Relaxed structures from a DFT study of N on Se's site in PbSe (Fm-3m)

They can include metastable forms and reference structures, such as a clean host or a free molecule. Learned potentials proposed many of the starting structures, and made any amorphous part.

A periodic cell (NPb27Se26, charge -1), relaxed in r2SCAN+rVV10:
54
Lattice="9.2109 0 -9.2109 0 9.2109 -9.2109 9.2109 9.2109 0" pbc="T T T"
Pb 9.228 9.224 -18.411
Pb 12.284 12.281 -17.965
N 12.296 12.277 -15.363
Pb 14.884 12.278 -15.355
Pb 12.276 14.962 -15.35
Se 15.338 15.355 -15.359
Se 9.238 9.21 -15.343
Pb 12.277 9.61 -15.35
Pb 9.615 12.282 -15.347
Pb 12.277 12.28 -12.679
Se 9.211 6.151 -12.273
Se 6.142 9.206 -12.285
Pb 9.214 9.223 -12.29
Se 12.281 9.211 -12.3
Pb 15.338 9.226 -12.3
Se 9.217 12.285 -12.277
Se 15.345 12.284 -12.292
Pb 9.211 15.338 -12.29
Pb 15.332 15.334 -12.308
Se 12.279 15.356 -12.299
Se 12.3 12.284 -9.279
Se 9.229 3.07 -9.197
Se 6.155 6.15 -9.221
Pb 9.228 6.124 -9.201
Se 12.296 6.141 -9.187
Se 3.085 9.213 -9.187
Pb 6.133 9.228 -9.21
Se 9.224 9.206 -9.204
Pb 12.293 9.237 -9.193
Se 15.368 9.205 -9.218
Se 6.149 12.283 -9.213
Pb 9.241 12.283 -9.182
Pb 15.325 12.282 -9.188
Pb 6.134 15.334 -9.21
Pb 12.285 15.326 -9.193
Se 9.224 15.358 -9.205
Se 6.214 3.071 -6.156
Pb 6.11 6.107 -6.151
Se 9.239 6.145 -6.132
Se 3.077 6.2 -6.142
Se 12.289 9.145 -6.139
Se 6.126 9.21 -6.148
Pb 9.23 9.239 -6.138
Pb 15.326 9.239 -6.149
Se 9.191 12.281 -6.13
Pb 12.278 12.279 -6.137
Pb 9.228 15.315 -6.141
Pb 3.067 0.033 -3.095
Pb 6.102 3.072 -3.107
Pb 3.068 6.106 -3.101
Se 6.141 6.149 -3.075
Se 9.211 9.211 -3.061
Pb 9.242 12.283 -3.11
Se 3.062 3.072 -3.042

A periodic cell (NPb27Se26, charge -1), relaxed in HSE06 with forces of up to 0.14 eV/Å left:
54
Lattice="9.2109 0 -9.2109 0 9.2109 -9.2109 9.2109 9.2109 0" pbc="T T T"
Pb 12.226 9.254 -15.405
Pb 14.801 12.319 -15.363
Pb 12.273 14.877 -15.358
Se 9.293 9.208 -15.281
Se 15.425 15.388 -15.292
N 12.545 12.589 -15.084
Pb 12.266 12.319 -12.826
Pb 12.228 6.156 -12.304
Pb 9.171 9.222 -12.332
Pb 15.304 15.361 -12.327
Se 9.267 6.171 -12.211
Se 6.211 9.231 -12.214
Se 12.345 9.202 -12.21
Se 9.245 12.307 -12.2
Se 15.413 12.304 -12.223
Se 12.344 15.387 -12.21
Pb 12.23 9.201 -9.254
Pb 9.157 12.272 -9.265
Pb 15.254 12.274 -9.266
Pb 12.216 3.051 -9.212
Pb 9.171 6.12 -9.249
Se 6.215 6.171 -9.158
Se 12.355 6.161 -9.158
Pb 6.087 9.221 -9.249
Se 15.424 9.228 -9.153
Se 6.228 12.306 -9.18
Pb 12.231 15.302 -9.249
Se 9.284 3.081 -9.144
Se 3.144 9.206 -9.132
Se 9.286 9.216 -9.14
Se 12.348 12.292 -9.064
Se 9.28 15.371 -9.145
Pb 9.212 3.051 -6.203
Pb 6.114 6.153 -6.191
Pb 9.165 9.2 -6.189
Pb 15.272 9.199 -6.195
Pb 12.245 12.241 -6.179
Pb 9.169 15.301 -6.188
Se 6.358 3.08 -6.107
Se 9.267 6.164 -6.07
Se 3.141 6.362 -6.071
Se 6.217 9.204 -6.08
Se 12.364 9.322 -6.06
Se 9.362 12.294 -6.077
Pb 9.153 12.276 -3.166
Pb 6.103 3.073 -3.107
Pb 9.164 6.122 -3.129
Pb 6.071 9.207 -3.138
Pb 12.225 9.2 -3.148
Se 6.205 6.171 -3.01
Se 9.272 9.229 -3.001
Se 3.107 3.079 -2.858
Pb 9.158 9.203 -0.05
Pb 6.079 6.12 -0.045

A periodic cell (NPb27Se26, net moment 1 μB), relaxed in HSE06:
54
Lattice="9.2109 0 -9.2109 0 9.2109 -9.2109 9.2109 9.2109 0" pbc="T T T"
Pb 12.228 9.303 -15.403
Pb 14.825 12.301 -15.351
Pb 12.269 14.821 -15.362
Se 9.294 9.195 -15.294
Se 15.382 15.395 -15.279
N 12.565 12.588 -15.064
Pb 12.28 12.3 -12.802
Pb 12.251 6.155 -12.289
Pb 9.184 9.243 -12.328
Pb 15.299 9.225 -12.332
Se 12.356 15.394 -12.251
Pb 15.332 15.351 -12.299
Se 9.286 6.18 -12.23
Se 6.213 9.213 -12.211
Se 12.355 9.178 -12.22
Se 9.24 12.32 -12.21
Se 15.406 12.314 -12.23
Pb 9.163 6.116 -9.257
Pb 12.235 9.23 -9.252
Pb 18.373 9.222 -9.259
Pb 9.154 12.259 -9.267
Pb 15.248 12.261 -9.261
Pb 12.235 15.289 -9.266
Pb 12.212 3.032 -9.222
Se 9.271 3.092 -9.155
Pb 6.091 9.241 -9.237
Se 9.274 9.206 -9.151
Se 6.216 12.319 -9.185
Se 9.273 15.372 -9.152
Se 6.193 6.179 -9.14
Se 12.335 6.159 -9.139
Se 3.131 9.194 -9.129
Se 15.411 9.216 -9.144
Se 12.339 12.299 -9.089
Pb 9.202 3.031 -6.209
Pb 6.131 6.154 -6.169
Pb 9.168 9.231 -6.186
Pb 15.271 9.233 -6.183
Pb 12.233 12.231 -6.19
Pb 9.153 15.29 -6.185
Se 6.347 3.094 -6.104
Se 9.285 6.162 -6.088
Se 3.133 6.38 -6.079
Se 6.204 9.181 -6.069
Se 12.354 9.312 -6.069
Se 9.336 12.301 -6.086
Pb 12.239 9.234 -3.15
Pb 9.16 12.262 -3.172
Pb 6.118 3.057 -3.093
Pb 9.171 6.113 -3.12
Se 6.206 6.172 -3.006
Se 9.282 9.217 -3.015
Se 3.11 3.093 -2.868
Pb 6.09 6.112 -0.04

A periodic cell (NPb27Se26, charge +1), relaxed in HSE06:
54
Lattice="9.2109 0 -9.2109 0 9.2109 -9.2109 9.2109 9.2109 0" pbc="T T T"
Se 15.639 15.562 -15.716
Se 9.244 9.239 -15.376
Pb 15.517 12.511 -15.285
Pb 12.276 15.383 -15.213
N 14.405 14.608 -14.685
Pb 15.085 15.174 -12.459
Se 9.168 6.056 -12.333
Pb 9.08 9.094 -12.334
Se 6.082 9.207 -12.321
Se 9.174 12.21 -12.288
Se 15.294 12.172 -12.257
Pb 12.167 6.106 -12.2
Se 12.236 9.158 -12.24
Pb 6.144 12.206 -12.228
Pb 18.323 12.209 -12.241
Se 12.137 15.268 -12.155
Pb 12.186 18.303 -12.223
Pb 12.195 12.16 -12.034
Pb 9.083 6.096 -9.262
Pb 6.079 9.14 -9.266
Pb 9.087 12.231 -9.258
Pb 15.343 12.248 -9.259
Se 9.198 15.301 -9.253
Se 9.173 3.02 -9.246
Se 6.118 6.109 -9.247
Se 3.046 9.144 -9.172
Pb 12.217 9.056 -9.219
Se 9.189 9.184 -9.231
Se 15.325 9.217 -9.23
Se 12.235 12.183 -9.19
Se 6.058 12.253 -9.203
Pb 12.2 15.311 -9.21
Se 12.283 6.036 -9.124
Pb 6.125 0.097 -6.176
Pb 9.079 3.062 -6.16
Pb 6.185 6.224 -6.223
Se 9.132 6.158 -6.19
Pb 9.093 9.139 -6.192
Se 6.1 9.366 -6.155
Se 9.367 12.263 -6.153
Se 6.256 3.126 -6.148
Pb 0.148 6.096 -6.139
Se 3.128 6.12 -6.057
Pb 3.048 8.953 -6.141
Se 12.326 9.128 -6.09
Pb 12.233 12.145 -6.072
Se 6.077 6.096 -3.193
Pb 9.063 6.092 -3.107
Pb 6.068 9.126 -3.131
Se 9.185 9.171 -3.096
Se 3.019 2.999 -3.001
Pb 6.042 6.081 -0.224
Pb 3.009 2.998 -0.144
Pb 9.101 9.122 -0.042

A periodic cell (NPb27Se26, charge +3, net moment 2 μB), relaxed in HSE06 with forces of up to 0.17 eV/Å left:
54
Lattice="9.2109 0 -9.2109 0 9.2109 -9.2109 9.2109 9.2109 0" pbc="T T T"
Pb 18.396 18.378 -18.396
Se 15.426 15.403 -15.501
Se 9.12 9.165 -15.379
N 14.14 14.221 -15.235
Se 9.172 6.089 -12.303
Se 6.089 9.198 -12.32
Se 12.239 9.176 -12.332
Se 9.18 12.244 -12.31
Se 15.311 12.249 -12.314
Se 12.233 15.313 -12.327
Pb 9.171 3.024 -12.188
Pb 12.254 6.163 -12.187
Pb 3.06 9.141 -12.193
Pb 9.212 9.166 -12.229
Pb 15.371 9.201 -12.216
Pb 6.206 12.237 -12.182
Pb 9.216 15.339 -12.21
Pb 6.144 6.126 -12.141
Pb 12.283 12.25 -12.082
Se 6.073 6.108 -9.262
Pb 9.151 12.234 -9.262
Pb 15.377 12.229 -9.274
Pb 12.232 15.363 -9.274
Se 9.155 3.041 -9.22
Pb 9.181 6.12 -9.222
Se 12.232 6.094 -9.226
Pb 12.268 9.138 -9.243
Se 2.996 9.179 -9.221
Pb 6.142 9.188 -9.211
Se 9.135 9.177 -9.227
Se 15.271 9.184 -9.223
Se 6.068 12.269 -9.19
Se 12.229 12.251 -9.233
Se 9.139 15.305 -9.23
Se 6.153 3.055 -6.162
Se 3.042 6.11 -6.187
Se 9.08 6.1 -6.156
Se 12.243 9.148 -6.176
Se 6.038 9.169 -6.171
Se 9.245 12.254 -6.164
Pb 6.12 0.121 -6.082
Pb 9.016 2.991 -6.12
Pb 0.144 6.079 -6.08
Pb 6.154 6.172 -6.112
Pb 12.036 6.278 -6.112
Pb 3.025 8.953 -6.109
Pb 9.174 9.144 -6.104
Pb 6.322 12.11 -6.107
Pb 12.209 12.175 -6.111
Se 3.035 3.038 -3.075
Se 6.091 6.105 -3.124
Se 9.17 9.177 -3.113
Pb 3.051 3.034 -0.206
Pb 6.132 6.123 -0.181

A periodic cell (NPb27Se26, net moment 1 μB), relaxed in HSE06:
54
Lattice="9.2109 0 -9.2109 0 9.2109 -9.2109 9.2109 9.2109 0" pbc="T T T"
Se 15.654 15.593 -15.722
Se 9.251 9.226 -15.376
Pb 15.371 12.486 -15.26
Pb 12.281 15.217 -15.196
N 14.462 14.643 -14.648
Pb 9.086 9.116 -12.352
Pb 15.107 15.184 -12.432
Se 9.179 6.075 -12.33
Se 6.089 9.182 -12.306
Pb 6.1 12.205 -12.264
Se 9.187 12.215 -12.291
Pb 12.189 18.327 -12.261
Pb 12.173 6.088 -12.222
Se 12.24 9.157 -12.232
Pb 12.207 12.167 -12.152
Se 15.316 12.166 -12.234
Se 12.149 15.301 -12.146
Pb 9.084 6.096 -9.263
Pb 6.064 9.155 -9.253
Pb 9.078 12.233 -9.28
Se 9.205 15.308 -9.258
Se 9.17 3.022 -9.245
Se 6.122 6.121 -9.226
Se 3.05 9.132 -9.156
Pb 12.213 9.076 -9.208
Se 9.194 9.177 -9.232
Se 15.331 9.216 -9.215
Se 12.23 12.186 -9.203
Pb 15.308 12.247 -9.231
Se 6.074 12.253 -9.229
Pb 12.198 15.298 -9.201
Se 12.288 6.055 -9.103
Pb 6.088 0.108 -6.168
Pb 9.181 3.063 -6.216
Pb 0.147 6.091 -6.151
Pb 6.166 6.197 -6.216
Se 9.127 6.164 -6.193
Pb 3.031 9.068 -6.161
Pb 9.1 9.151 -6.202
Se 6.284 3.118 -6.137
Se 12.319 9.053 -6.081
Se 6.125 9.281 -6.137
Pb 12.24 12.149 -6.101
Se 9.305 12.272 -6.146
Se 3.12 6.184 -6.047
Se 6.084 6.093 -3.179
Pb 9.076 6.078 -3.129
Pb 6.061 9.133 -3.142
Se 9.188 9.166 -3.093
Pb 9.127 12.217 -3.089
Se 3.031 3.008 -2.972
Pb 6.039 6.068 -0.212
Pb 9.098 9.132 -0.051
Pb 2.979 3.006 -0.032

A periodic cell (NPb27Se26, charge +2, net moment 1 μB), relaxed in HSE06 with forces of up to 0.14 eV/Å left:
54
Lattice="9.2109 0 -9.2109 0 9.2109 -9.2109 9.2109 9.2109 0" pbc="T T T"
Se 15.628 15.559 -15.706
Se 9.243 9.218 -15.358
N 14.409 14.672 -14.682
Pb 15.099 15.227 -12.383
Se 9.189 6.069 -12.327
Pb 9.093 9.118 -12.325
Se 6.096 9.173 -12.319
Se 9.18 12.221 -12.291
Se 15.299 12.192 -12.289
Pb 12.17 6.114 -12.196
Se 12.253 9.157 -12.247
Pb 6.156 12.196 -12.237
Pb 18.327 12.203 -12.225
Se 12.166 15.28 -12.186
Pb 12.182 18.317 -12.226
Pb 12.201 12.163 -12.042
Se 6.089 6.113 -9.252
Pb 9.08 6.095 -9.263
Pb 6.069 9.14 -9.277
Pb 9.091 12.225 -9.268
Pb 15.344 12.228 -9.272
Se 9.167 3.028 -9.236
Se 3.038 9.146 -9.156
Pb 12.2 9.08 -9.246
Se 9.178 9.178 -9.211
Se 15.311 9.208 -9.218
Se 12.231 12.198 -9.19
Se 6.051 12.255 -9.216
Se 9.162 15.301 -9.216
Pb 12.181 15.311 -9.227
Se 12.273 6.053 -9.13
Pb 6.124 0.113 -6.183
Pb 9.067 3.042 -6.154
Se 6.244 3.155 -6.159
Pb 6.183 6.214 -6.226
Pb 3.035 8.927 -6.154
Pb 9.09 9.147 -6.191
Pb 0.183 6.09 -6.114
Se 3.138 6.073 -6.075
Se 9.182 6.155 -6.15
Se 12.326 9.065 -6.085
Se 6.096 9.367 -6.146
Pb 12.237 12.158 -6.085
Se 9.352 12.266 -6.15
Pb 6.33 12.428 -6.108
Pb 12.213 6.2 -6.045
Se 6.111 6.08 -3.186
Pb 9.086 6.096 -3.074
Pb 6.068 9.15 -3.12
Se 9.194 9.173 -3.083
Se 3.03 3.013 -3.018
Pb 2.996 2.98 -0.156
Pb 6.03 6.054 -0.249
Pb 9.09 9.125 -0.043

A periodic cell (NPb27Se26, charge -1), relaxed in DD-RSH-CAM:
54
Lattice="9.2109 0 -9.2109 0 9.2109 -9.2109 9.2109 9.2109 0" pbc="T T T"
Pb 12.228 9.277 -15.403
Pb 14.796 12.316 -15.369
Pb 12.273 14.877 -15.357
Se 9.29 9.203 -15.285
Se 15.421 15.385 -15.297
N 12.541 12.588 -15.088
Pb 12.261 12.316 -12.831
Pb 12.232 6.153 -12.303
Pb 9.174 9.222 -12.328
Pb 15.306 15.362 -12.325
Se 9.264 6.171 -12.215
Se 6.207 9.231 -12.217
Se 12.341 9.205 -12.215
Se 9.245 12.306 -12.2
Se 15.409 12.303 -12.227
Se 12.339 15.384 -12.213
Pb 9.165 12.272 -9.257
Pb 15.259 12.276 -9.264
Pb 12.218 3.05 -9.194
Pb 9.174 6.12 -9.246
Se 6.211 6.171 -9.161
Se 12.349 6.163 -9.157
Pb 6.091 9.221 -9.246
Pb 12.234 9.205 -9.249
Se 15.421 9.226 -9.159
Se 6.226 12.304 -9.18
Pb 12.235 15.303 -9.247
Se 9.278 3.08 -9.15
Se 3.141 9.202 -9.136
Se 9.282 9.214 -9.144
Se 12.344 12.291 -9.069
Se 9.275 15.371 -9.15
Pb 9.231 3.05 -6.202
Pb 6.116 6.15 -6.187
Pb 9.171 9.205 -6.185
Pb 15.277 9.198 -6.192
Pb 12.249 12.246 -6.175
Pb 9.171 15.302 -6.184
Se 6.361 3.079 -6.11
Se 9.268 6.166 -6.075
Se 3.139 6.365 -6.074
Se 6.212 9.206 -6.084
Se 12.361 9.307 -6.063
Se 9.358 12.293 -6.081
Pb 9.155 12.277 -3.161
Pb 6.102 3.075 -3.108
Pb 9.169 6.125 -3.123
Pb 6.075 9.209 -3.134
Pb 12.228 9.2 -3.143
Se 6.202 6.171 -3.012
Se 9.267 9.227 -3.003
Se 3.104 3.078 -2.855
Pb 6.085 6.123 -0.041
Pb 9.163 9.204 -0.046

A periodic cell (NPb27Se26, net moment 1 μB), relaxed in DD-RSH-CAM:
54
Lattice="9.2109 0 -9.2109 0 9.2109 -9.2109 9.2109 9.2109 0" pbc="T T T"
Pb 12.232 9.284 -15.4
Se 9.281 9.193 -15.299
Pb 14.835 12.319 -15.346
Pb 12.29 14.847 -15.34
Se 15.396 15.398 -15.291
N 12.582 12.606 -15.048
Pb 12.285 12.319 -12.794
Pb 12.257 6.152 -12.293
Pb 9.191 9.235 -12.32
Pb 15.31 9.224 -12.322
Pb 15.334 15.351 -12.298
Se 9.274 6.178 -12.239
Se 6.206 9.211 -12.218
Se 12.345 9.18 -12.227
Se 9.232 12.312 -12.214
Se 15.408 12.304 -12.227
Se 12.344 15.397 -12.235
Pb 18.381 9.216 -9.252
Pb 9.162 12.268 -9.259
Pb 15.259 12.269 -9.257
Pb 12.24 15.299 -9.252
Pb 12.212 3.037 -9.229
Se 9.26 3.083 -9.166
Pb 9.172 6.118 -9.248
Se 6.185 6.178 -9.152
Se 12.331 6.159 -9.158
Pb 6.099 9.234 -9.23
Se 9.267 9.205 -9.159
Pb 12.24 9.222 -9.244
Se 15.403 9.219 -9.151
Se 6.212 12.311 -9.192
Se 9.262 15.372 -9.163
Se 3.125 9.191 -9.142
Se 12.334 12.291 -9.093
Pb 9.196 3.038 -6.208
Pb 6.127 6.152 -6.164
Pb 9.176 9.222 -6.18
Pb 15.282 9.219 -6.174
Pb 12.236 12.245 -6.188
Pb 9.167 15.3 -6.181
Se 6.34 3.078 -6.119
Se 9.267 6.164 -6.093
Se 3.122 6.374 -6.09
Se 6.198 9.182 -6.079
Se 12.349 9.307 -6.074
Se 9.332 12.292 -6.091
Pb 9.163 12.27 -3.16
Pb 6.119 3.063 -3.092
Pb 9.184 6.122 -3.112
Pb 12.248 9.22 -3.139
Se 6.2 6.173 -3.013
Se 9.274 9.219 -3.022
Se 3.094 3.077 -2.875
Pb 6.098 6.12 -0.026

A periodic cell (NPb27Se26, charge +1), relaxed in DD-RSH-CAM:
54
Lattice="9.2109 0 -9.2109 0 9.2109 -9.2109 9.2109 9.2109 0" pbc="T T T"
Se 15.63 15.562 -15.705
Se 9.242 9.24 -15.379
Pb 15.51 12.508 -15.285
Pb 12.273 15.362 -15.215
N 14.406 14.607 -14.679
Pb 15.092 15.181 -12.457
Se 9.163 6.054 -12.334
Pb 9.083 9.096 -12.333
Se 6.079 9.205 -12.323
Se 9.174 12.207 -12.293
Se 15.292 12.172 -12.255
Pb 12.17 6.102 -12.202
Se 12.233 9.159 -12.243
Pb 6.141 12.21 -12.231
Pb 18.326 12.209 -12.246
Se 12.136 15.269 -12.154
Pb 12.187 18.306 -12.226
Pb 12.2 12.164 -12.053
Se 6.116 6.107 -9.256
Pb 9.089 6.094 -9.264
Pb 6.079 9.144 -9.267
Pb 9.09 12.231 -9.258
Pb 15.338 12.249 -9.255
Se 9.196 15.3 -9.254
Se 9.167 3.017 -9.249
Se 3.043 9.142 -9.171
Pb 12.217 9.061 -9.217
Se 9.187 9.185 -9.232
Se 15.323 9.216 -9.229
Se 12.231 12.181 -9.194
Se 6.05 12.252 -9.2
Pb 12.204 15.305 -9.205
Se 12.279 6.035 -9.121
Pb 6.122 0.099 -6.176
Pb 9.104 3.063 -6.163
Pb 6.182 6.224 -6.222
Se 9.14 6.158 -6.192
Pb 9.1 9.144 -6.192
Se 6.097 9.372 -6.156
Se 9.365 12.26 -6.157
Se 6.265 3.131 -6.149
Pb 0.145 6.096 -6.142
Se 3.13 6.123 -6.057
Pb 3.047 8.967 -6.141
Se 12.321 9.118 -6.092
Pb 12.245 12.151 -6.068
Se 6.075 6.096 -3.193
Pb 9.067 6.09 -3.108
Pb 6.068 9.128 -3.13
Se 9.184 9.171 -3.099
Se 3.018 2.999 -2.99
Pb 6.044 6.083 -0.22
Pb 3.005 2.995 -0.116
Pb 9.103 9.123 -0.044

A periodic cell (NPb27Se26, charge +3, net moment 2 μB), relaxed in DD-RSH-CAM with forces of up to 0.11 eV/Å left:
54
Lattice="9.2109 0 -9.2109 0 9.2109 -9.2109 9.2109 9.2109 0" pbc="T T T"
Pb 18.393 18.378 -18.399
Se 15.422 15.397 -15.483
Se 9.123 9.165 -15.377
N 14.131 14.214 -15.227
Se 9.174 6.089 -12.303
Se 6.092 9.2 -12.319
Se 12.243 9.177 -12.333
Se 9.182 12.244 -12.314
Se 15.31 12.251 -12.319
Se 12.238 15.312 -12.334
Pb 9.173 3.024 -12.193
Pb 6.15 6.131 -12.154
Pb 12.26 6.158 -12.196
Pb 3.06 9.142 -12.197
Pb 9.212 9.167 -12.231
Pb 15.369 9.198 -12.219
Pb 6.2 12.244 -12.188
Pb 9.213 15.337 -12.214
Pb 12.283 12.249 -12.095
Se 6.073 6.108 -9.257
Pb 9.15 12.235 -9.264
Pb 15.37 12.234 -9.269
Pb 12.233 15.358 -9.27
Se 9.152 3.041 -9.22
Pb 9.177 6.119 -9.223
Se 12.231 6.092 -9.223
Pb 12.264 9.141 -9.244
Se 2.997 9.177 -9.217
Pb 6.137 9.186 -9.211
Se 9.136 9.177 -9.224
Se 15.271 9.185 -9.217
Se 6.062 12.268 -9.184
Se 12.228 12.25 -9.235
Se 9.139 15.303 -9.227
Se 6.164 3.055 -6.163
Se 3.043 6.118 -6.187
Se 9.08 6.101 -6.154
Se 12.241 9.15 -6.175
Se 6.04 9.17 -6.167
Se 9.254 12.252 -6.165
Pb 6.117 0.107 -6.087
Pb 9.036 2.991 -6.125
Pb 0.133 6.079 -6.085
Pb 6.143 6.163 -6.116
Pb 12.026 6.278 -6.115
Pb 3.022 8.967 -6.113
Pb 9.172 9.148 -6.107
Pb 6.33 12.108 -6.11
Pb 12.226 12.186 -6.11
Se 3.035 3.038 -3.07
Se 6.095 6.105 -3.125
Se 9.174 9.177 -3.114
Pb 3.044 3.032 -0.186
Pb 6.128 6.124 -0.16

A periodic cell (NPb27Se26, net moment 1 μB), relaxed in DD-RSH-CAM:
54
Lattice="9.2109 0 -9.2109 0 9.2109 -9.2109 9.2109 9.2109 0" pbc="T T T"
Se 15.643 15.588 -15.71
Se 9.248 9.225 -15.379
Pb 15.368 12.483 -15.264
Pb 12.274 15.198 -15.198
N 14.458 14.639 -14.643
Pb 9.089 9.117 -12.351
Pb 15.112 15.19 -12.431
Se 9.174 6.073 -12.333
Se 6.087 9.181 -12.307
Pb 6.099 12.207 -12.266
Se 9.187 12.213 -12.298
Pb 12.19 18.329 -12.26
Pb 12.177 6.085 -12.222
Se 12.237 9.156 -12.236
Pb 12.211 12.172 -12.171
Se 15.315 12.167 -12.232
Se 12.148 15.302 -12.146
Pb 9.089 6.093 -9.266
Pb 6.065 9.158 -9.253
Pb 9.081 12.232 -9.279
Se 9.202 15.306 -9.26
Se 9.165 3.019 -9.248
Pb 12.189 3.003 -9.218
Se 6.121 6.12 -9.236
Se 3.047 9.129 -9.155
Pb 12.213 9.081 -9.206
Se 9.192 9.177 -9.235
Se 15.329 9.214 -9.215
Se 12.226 12.184 -9.204
Pb 15.305 12.249 -9.228
Se 6.065 12.251 -9.225
Pb 12.201 15.293 -9.196
Se 12.283 6.055 -9.098
Pb 6.087 0.109 -6.168
Pb 9.204 3.064 -6.215
Pb 0.145 6.092 -6.154
Pb 6.163 6.197 -6.215
Se 9.135 6.163 -6.197
Pb 3.031 9.086 -6.159
Pb 9.108 9.156 -6.202
Se 9.307 12.268 -6.152
Se 6.289 3.122 -6.136
Se 12.315 9.044 -6.083
Se 6.121 9.29 -6.138
Pb 12.25 12.155 -6.097
Se 3.122 6.186 -6.048
Se 6.083 6.093 -3.178
Pb 9.079 6.077 -3.13
Pb 6.061 9.134 -3.14
Se 9.185 9.165 -3.097
Pb 9.129 12.216 -3.09
Se 3.03 3.007 -2.965
Pb 6.04 6.07 -0.208
Pb 9.101 9.134 -0.053

A periodic cell (NPb27Se26, charge +2, net moment 1 μB), relaxed in DD-RSH-CAM with forces of up to 0.13 eV/Å left:
54
Lattice="9.2109 0 -9.2109 0 9.2109 -9.2109 9.2109 9.2109 0" pbc="T T T"
Se 15.616 15.561 -15.69
Se 9.24 9.22 -15.362
N 14.405 14.671 -14.67
Pb 15.107 15.232 -12.377
Se 9.183 6.067 -12.329
Pb 9.097 9.12 -12.323
Se 6.095 9.172 -12.322
Se 12.252 9.159 -12.251
Se 9.18 12.22 -12.297
Se 15.298 12.191 -12.288
Pb 12.177 6.11 -12.202
Pb 6.152 12.2 -12.241
Pb 18.331 12.204 -12.23
Se 12.165 15.28 -12.188
Pb 12.184 18.321 -12.228
Pb 12.206 12.167 -12.06
Se 6.086 6.11 -9.265
Pb 9.086 6.093 -9.266
Pb 6.068 9.144 -9.277
Pb 9.094 12.226 -9.268
Pb 15.339 12.23 -9.268
Se 9.162 3.024 -9.238
Se 3.035 9.145 -9.155
Pb 12.199 9.084 -9.243
Se 9.176 9.178 -9.212
Se 15.308 9.206 -9.218
Se 12.229 12.196 -9.194
Se 6.044 12.252 -9.213
Se 9.159 15.301 -9.217
Pb 12.183 15.305 -9.222
Se 12.267 6.052 -9.128
Pb 6.121 0.112 -6.182
Pb 9.091 3.041 -6.158
Se 6.253 3.159 -6.161
Pb 6.181 6.212 -6.224
Se 9.192 6.154 -6.152
Pb 3.035 8.937 -6.153
Pb 9.098 9.153 -6.19
Se 9.352 12.263 -6.154
Pb 0.175 6.09 -6.117
Se 3.145 6.076 -6.075
Se 12.322 9.056 -6.088
Se 6.094 9.373 -6.148
Pb 12.249 12.161 -6.082
Pb 6.324 12.43 -6.108
Pb 12.207 6.181 -6.046
Se 6.11 6.08 -3.19
Pb 9.088 6.095 -3.073
Pb 6.07 9.149 -3.12
Se 9.193 9.173 -3.087
Se 3.029 3.013 -3.009
Pb 6.031 6.057 -0.239
Pb 2.991 2.979 -0.132
Pb 9.092 9.127 -0.045
